DFT results

Ta3Cs2I6Cl3 (C2/m) by hybrid DFT (HSE06) => computed VBM–CBM gap 1.69 eV
Y2GeCl2 (Pmmn) by HSEsol => computed VBM–CBM gap 0.00 eV
BiTeI (R3m) by r2SCAN+rVV10 => computed VBM–CBM gap 1.49 eV [experiment: BiTeI (trigonal layered ambient-pressure phase, P3m1): band gap 0.38 eV]
IrSn2AgS6 (C2/m) by hybrid DFT (HSE06) => computed VBM–CBM gap 1.41 eV